Simulation summary

Calculations on Ti₃BiTe [P4/nmm] with DFT-r2SCAN yield an average volume per atom of 23 A^3/atom.
With DFT-r2SCAN, we obtain for ZrMo2O8 [P213] a density ρ of 3.51 g/cc, an energy relative to competing phases of 9 meV per atom and a cohesive energy (E_coh) of 6.13 eV/atom. Measurements on ZrMo2O8 (monoclinic, C2/c) find a density of 4.771 g/cm³ (powder, X-ray density, X-ray diffraction).
Calculations on ScCoAsO [P4/nmm] with DFT-r2SCAN yield a compression modulus of 115 GPa.
Calculations on SnGeSe₂ [R3m] with r2SCAN+rVV10 yield an average volume per atom of 25 A^3/atom.
Calculations on the (001) surface of Ti2CN [P4/mmm] with DFT-r2SCAN yield a surface energy per unit area of 1.6 J m-2.
Calculations on RaSr(O2)2 [C2/m] with r2SCAN+rVV10 yield a calculated energy gap of 3.1 eV.
With DFT-r2SCAN, we obtain for the Sc₃Pd₂Hg₃(101̄1) surface [P6̄2m] a surface energy per unit area of 1.2 J m-2.
With r2SCANh, we obtain for BaZnAsF [P4/nmm] an E_form of -2.2 eV/atom.
With vdW-DF3-opt2, we obtain for ZrPdSn [F-43m] a density ρ of 8.24 g/cc and an energy relative to competing phases of -106 meV per atom. Experimentally, it has a density of 8.32 g/cm³ (AgAsMg type, powder, X-ray density).
Calculations on orthorhombic lutetium nickelate with DFT-r2SCAN yield a calculated smallest direct band-gap energy Eg,dir of 0.40 eV.
With r2SCAN+rVV10, we obtain for ScIn₃S₆ [Pm] an E_form of -1.1 eV/atom.
Calculations on Pt₆Cu₅As [Immm] with DFT-r2SCAN yield a total magnetic moment per atom of 0.0 μ_B/atom.
Calculations on ε-iron monosilicide [P2₁3] with DFT-r2SCAN yield a compression modulus of 197 GPa. Measurements on it find a bulk modulus of 160 GPa (B20, powder, neutron diffraction).
Calculations on the silver interstitial (Agᵢ) in orthorhombic yttrium tungstate with the study of a defect (r2SCAN, against HSE06's band edges) yield a defect formation energy E_f (EF at midgap, most favorable chemical potentials) of 0.74 eV and a ΔEf of the interstitial (EF at mid-gap, μ of the pure element) of 0.74 eV.
With DFT-r2SCAN, we obtain for interstitial Ag in Lu2W3O12 [Pbcn] a binding energy (BE) of one additional Ag atom of -2.55 eV, a V(host + one Ag atom) − V(host) of 2.0 Å^3 and a M_tot(host cell + one Ag atom) − M_tot(host cell) of 1 μB.
Calculations on BaSnTeO₆ [P312] with HSE06 with spin-orbit coupling yield an Eg,dir − Eg (HSE06+SOC) of 0.07 eV and a HSE06 band gap reduction due to spin-orbit coupling of 0.01 eV.